Calculated properties

compound; symmetry; system; theory; remark; computed bandgap [eV]; observed
hexagonal GdAl3; P63/mmc; -; DFT (r2SCAN); -; 0.00; -
monoclinic BiIn(BO3)2; C2; -; hybrid DFT (HSE06); -; 4.83; -
orthorhombic Dy2OS2; Pnma; -; hybrid DFT (HSE06); 4f levels left out; 3.14; -
Sc6ZnTe2; P-62m; -; DFT (r2SCAN); -; 0.00; -
orthorhombic CuHg2InS4; Pmn21; -; DFT (r2SCAN); -; 0.00; -
cubic Y2MgSe4; Fd-3m; -; hybrid DFT (HSE06); -; 2.18; -
triclinic Bi2Cu5B4O14; P-1; -; DFT (r2SCAN); -; 1.48; -
monoclinic LiFeGe2O6; C2/c; -; r2SCAN+U; -; 2.90; -
trigonal In2Se3; P-3m1; -; r2SCAN+rVV10; -; 0.28; In2Se3 (alpha, 3R rhombohedral, R3m): band gap = 1.42 eV (single crystal, UV-vis absorption)
triclinic Sr3Ga4O9; P-1; -; hybrid DFT (HSE06); -; 4.64; -
chalcopyrite BeSnP2; -; -; DD-r2SCANH with spin-orbit coupling; -; 1.65; -
cubic ZnSe; -; start: r²SCAN; GW (G₀W₀@r2SCAN); -; 2.81; band gap = 2.67 eV (300 K, direct)
triclinic BiIn17Al6O36; P1; -; hybrid DFT (HSE06); -; 2.37; -
orthorhombic NbNiAs; Pnma; -; hybrid DFT (HSE06); -; 0.00; -
K2HfF6; Fm-3m; -; DFT (r2SCAN); -; 8.07; -
chalcopyrite LiInTe2; I-42d; no spin; r2SCAN+rVV10; -; 1.93; LiInTe2 (chalcopyrite, I-42d): band gap = 1.46 eV
tetragonal Mg2CdZnSe4; I-42m; -; hybrid DFT (HSE06); -; 2.67; -
orthorhombic ZnGaAlO4; Cmcm; -; hybrid DFT (HSE06); -; 4.09; -
monoclinic RhRu11O48; C2; -; hybrid DFT (HSE06); -; 1.74; -
half-Heusler HoPtSb; -; -; hybrid DFT (HSE06); 4f levels left out; 0.73; -
cubic Ga8BiSb7; F-43m; -; hybrid DFT (HSE06); -; 0.52; -
cubic CdPo; F-43m; -; hybrid DFT (HSE06); -; 0.18; -
cubic LiPt2; Fd-3m; non-spin-polarized; DFT (r2SCAN); -; 0.00; -
Ti5VN4; Pmmm; -; DFT (r2SCAN); -; 0.00; -
tetragonal Cu2MgSiTe4; I-42m; -; DFT (PBEsol); -; 0.71; -
orthorhombic SmCoGe; Pnma; -; DFT (r2SCAN); 4f levels left out; 0.00; -
rhombohedral CuSbS3; R-3; -; HSE06+D3; -; 1.10; -
tetragonal AgCuHgSnSe4; I-4; -; hybrid DFT (HSE06); -; 0.37; -
triclinic La16ZnNi7Ir8O48; P-1; -; r2SCAN+U; -; 0.13; -
rhombohedral YIn3S6; R3; -; hybrid DFT (HSE06); -; 2.08; -
triclinic Bi7MoSi8O28; P1; -; hybrid DFT (HSE06); -; 3.08; -
tetragonal perovskite SrSnO3; -; start: r²SCAN; GW (G₀W₀@r2SCAN); -; 4.12; SrSnO3 (Pnma): band gap = 3.9 eV (powder, 295 K, UV-Vis-NIR reflectance)